* Co2SiGe (P4/mmm, no. 123), -2% uniaxial deformation along [110]: r²SCAN density of states within about 0.2 eV of the Fermi level 0.301 states/eV per atom, mean Fermi velocity 5.182 10⁵ m/s, spin polarisation near the Fermi level -13.77 %, largest spin moment on one atom 0.957 μB
* rock-salt lithium chloride (Fm-3m, no. 225): PBE calculated smallest direct gap 6.259 eV [experimental value: band gap 9.4 eV]
* CaZrTe3 (P63/mmc, no. 194): PW91 (remark: doubtful: it includes the strain energy of another functional's geometry) formation energy -0.87 eV/atom
* Sn2S3Se (Pmc21), +2% uniaxial strain along [010], other dimensions held: PBE+D3(BJ) energy relative to the unstrained cell 3.241 meV/atom, uniaxial stress, positive in tension 2.233 GPa
* PbRu2SnO6 (P4/mmm, no. 123): HSE06 largest spin moment on one atom 1.091 μB
* SnGe3Si2N8 (Pm, no. 6): r²SCAN electron effective mass 0.31 m_e
* In3P2As (Cc, no. 9), +0.5% uniaxial deformation along [001]: GFN1-xTB (tight binding) volume 27.1 Å³/atom
* TiIrSi2 (P21/m, no. 11): r²SCAN calculated band gap 0.00 eV
* CdZnGeO4 (Imma, no. 74): MACE-MPA-0 (machine-learned potential) formation energy -1.56 eV/atom
* HfGe2SiO8 (Pmmm, no. 47), pressurized to 7.5 GPa: mBJ electron effective mass 0.47 m_e
* WMo2ReS8, two-dimensional structure, strained -2.4% along both in-plane axes: PET-OMAD-S (machine-learned potential) energy relative to the unstrained cell 16.25 meV/atom, mean in-plane stress, positive in tension -4.073 N/m
* YCo5 (P6/mmm), +2.25% biaxial strain in the (0001) plane: r²SCAN density of states within about 0.2 eV of the Fermi level 1.190 states/eV per atom, spin polarisation near the Fermi level -76.48 %, largest spin moment on one atom 1.901 μB [experimental value: unstrained YCo5 (CaCu5 type, P6/mmm): ordered moment 1.74 μB (for Co, neutron diffraction)]